Calculated properties

AsTaY (space group I4/mmm), +2.25% biaxial strain in the (001) plane, other dimensions held
functional: HSEsol
remark: without LO-TO splitting
highest-frequency Γ mode without LO–TO splitting: 212 cm-1

Mo2N4NbRu (space group P3m1)
functional: GGA-PBEsol
remark: without LO-TO splitting
highest-frequency Γ mode without LO–TO splitting: 617 cm-1

SrLaAu2P2 (space group P-3m1)
functional: HSE
remark: without LO-TO splitting
highest-frequency Γ mode without LO–TO splitting: 255 cm-1

Mg3S5Zn2 (space group R-3m)
functional: HSE
remark: without LO-TO splitting
highest-frequency Γ mode without LO–TO splitting: 397 cm-1

CuKO (space group Cmcm)
functional: SevenNet-l3i5 (machine-learned potential)
remark: without LO-TO splitting
highest-frequency Γ mode without LO–TO splitting: 607 cm-1

AsBaLi (space group P-6m2)
functional: rev-vdW-DF2
remark: without LO-TO splitting
highest-frequency Γ mode without LO–TO splitting: 352 cm-1

F4K2Nb (space group I4/mmm)
functional: HSE
remark: doubtful: it relaxed to a cell whose proportions differ from the given one's by over 8%; without LO-TO splitting
highest-frequency Γ mode without LO–TO splitting: 422 cm-1

Au2GaY2 (space group Cmmm)
functional: MACE-MPA-0 (machine-learned potential)
remark: without LO-TO splitting
highest-frequency Γ mode without LO–TO splitting: 161 cm-1

AsBa4BiMg2Sb2 (space group Pm)
functional: PET-MAD-S 1.6 (machine-learned potential)
remark: without LO-TO splitting
highest-frequency Γ mode without LO–TO splitting: 262 cm-1

CsF6Os (space group R-3m)
functional: r²SCAN
remark: without LO-TO splitting
highest-frequency Γ mode without LO–TO splitting: 676 cm-1

Ag3Au5 (space group Amm2)
functional: EAM (force field)
remark: without LO-TO splitting
highest-frequency Γ mode without LO–TO splitting: 168 cm-1

BaCu2 (space group Fd-3m)
functional: DFT-LDA
remark: without LO-TO splitting
highest-frequency Γ mode without LO–TO splitting: 134 cm-1

H6OsTh (space group R-3m), +3% biaxial strain in the (10-10) plane
functional: r²SCAN
remark: without LO-TO splitting
highest-frequency Γ mode without LO–TO splitting: 2096 cm-1

AlAs2B5Sb4 (space group P3m1)
functional: r²SCAN
remark: without LO-TO splitting
highest-frequency Γ mode without LO–TO splitting: 665 cm-1

BiBr5IInK2 (space group P1)
functional: r²SCAN
remark: without LO-TO splitting
highest-frequency Γ mode without LO–TO splitting: 145 cm-1

Al3AsP2 (space group I-4m2), +1.5% biaxial strain in the (001) plane, other dimensions held
functional: GGA-PBEsol
remark: without LO-TO splitting
highest-frequency Γ mode without LO–TO splitting: 422 cm-1

B4HfNi4Zr (space group Cmmm), +3.6% shear strain between [001] and [010]
functional: PET-MAD-S 1.6 (machine-learned potential)
remark: without LO-TO splitting
highest-frequency Γ mode without LO–TO splitting: 562 cm-1

Ge4PbS2SnTe4 (space group Cm), +3% biaxial strain in the (001) plane, other dimensions held
functional: HSE
remark: without LO-TO splitting
highest-frequency Γ mode without LO–TO splitting: 218 cm-1

TaNi5 (space group Cmmm)
functional: HISS
remark: without LO-TO splitting
highest-frequency Γ mode without LO–TO splitting: 274 cm-1

NaHgBiBr3Cl3 (space group P1)
functional: GGA-PBEsol
remark: without LO-TO splitting
highest-frequency Γ mode without LO–TO splitting: 241 cm-1

cubic Na3Sb (space group Fm-3m)
functional: GGA-PBEsol
remark: without LO-TO splitting
highest-frequency Γ mode without LO–TO splitting: 167 cm-1

AsCa2NaRbSb (space group P4mm)
functional: GGA-PBEsol
remark: without LO-TO splitting
highest-frequency Γ mode without LO–TO splitting: 216 cm-1

Ag3SnF7 (space group Cm)
functional: r²SCAN
remark: without LO-TO splitting
highest-frequency Γ mode without LO–TO splitting: 529 cm-1

Cd2Hg2Se3Te (space group P-4m2)
functional: r²SCAN
remark: without LO-TO splitting
highest-frequency Γ mode without LO–TO splitting: 175 cm-1

Al2AsP (space group P3m1), -1.2% biaxial strain in the (0001) plane
functional: r²SCAN
remark: without LO-TO splitting
highest-frequency Γ mode without LO–TO splitting: 428 cm-1

CaO6SnY2 (space group R3), +4.5% biaxial strain in the (10-10) plane
functional: GGA-PBEsol
remark: without LO-TO splitting
highest-frequency Γ mode without LO–TO splitting: 557 cm-1

Bi2LaLi3 (space group P-3m1)
functional: PET-OMat-S (machine-learned potential)
remark: without LO-TO splitting
highest-frequency Γ mode without LO–TO splitting: 338 cm-1

BCl (space group P42/nmc)
functional: DFT-LDA
remark: without LO-TO splitting
highest-frequency Γ mode without LO–TO splitting: 1379 cm-1
measured: highest zone-centre phonon 1302 cm⁻¹ (Raman and infrared spectroscopy)

Cs2F6RbRh (space group R-3), +1.5% shear strain between [11-20] and [0001]
functional: r²SCAN
remark: without LO-TO splitting
highest-frequency Γ mode without LO–TO splitting: 543 cm-1

monoclinic Lu2O3
functional: r²SCAN
remark: without LO-TO splitting
highest-frequency Γ mode without LO–TO splitting: 641 cm-1
measured: Lu2O3 (Ia-3): highest zone-centre phonon 612 cm⁻¹ (Raman)

Te2Zr (space group R-3m)
functional: DFT-LDA
remark: without LO-TO splitting
highest-frequency Γ mode without LO–TO splitting: 218 cm-1

AsFrNa2S4 (space group I-42m), +2.25% biaxial strain in the (100) plane
functional: r²SCAN
remark: without LO-TO splitting
highest-frequency Γ mode without LO–TO splitting: 399 cm-1